Calculated properties

When YbCl2 (Pbca) is measured, the volume is 25.61 Å³/atom (diffraction). trigonal ytterbium(II) chloride [#164] was studied in MACE-MPA-0+D3(BJ) (machine-learned potential), where its atomic volume equals 25.9 Å³/atom.

Within DFT-PBEsol, Ge2W [I4/mmm] is found to have an atomic volume of 14.9 Å³/atom.

hexagonal ScTaPt4Ga2 [#187] (at p = 6 GPa) was studied in DFT-r2SCAN, where its atomic volume equals 16.2 Å³/atom.

Within HSE06+D3, monoclinic C8H4N2Se2 [#14] (at p = 1 GPa) is found to have an atomic volume of 11.9 Å³/atom.

Within DFT-r2SCAN, tetragonal VWMoPd [#99] (P4mm configuration, 43% heteroatomic pairs) is found to have an atomic volume of 14.9 Å³/atom.

triclinic ordered AgCd0.5Hg1.5GaS4 [#1] (at p = 8 GPa) was studied in DFT-r2SCAN, where its atomic volume equals 20.7 Å³/atom.

tetragonal magnesium metastannate [#99] was studied in DFT-PBEsol, where its atomic volume equals 13.7 Å³/atom.

tetragonal BaAgPO4 [#113] was studied in DFT-PBEsol, where its atomic volume equals 18.0 Å³/atom.

When unstrained TiS2 (C2/m) is measured, the volume is 39.12 Å³/atom (diffraction). cubic titanium(IV) sulfide (uniaxial strain ε = -1.6% along [001]) was studied in DFT-PBEsol, where its atomic volume equals 18.4 Å³/atom.

Within optB88-vdW, monoclinic ZrTaW2C4 [#12] (at p = 4.5 GPa) is found to have an atomic volume of 11.2 Å³/atom.

Within DFT-PBEsol, tetragonal PtTi4Al5 [#83] is found to have an atomic volume of 15.5 Å³/atom.

monoclinic NiPd2Sn4 [#8] (-4.5% isotropic strain within the (010) plane) was studied in DFT-r2SCAN, where its atomic volume equals 18.9 Å³/atom.

trigonal LaCu3P2 [#164] was studied in DFT-PBEsol, where its atomic volume equals 15.5 Å³/atom.

Within HSE06+D3, monoclinic Sn2PtS6 [#12] is found to have an atomic volume of 21.9 Å³/atom.

Within MACE-MPA-0 (machine-learned potential), orthorhombic MnPt4Li3 [#47] is found to have an atomic volume of 13.9 Å³/atom.

orthorhombic RuPt2NiAl4 [#65] (+2% isotropic strain within the (010) plane) was studied in PET-OMat-S (machine-learned potential), where its atomic volume equals 13.8 Å³/atom.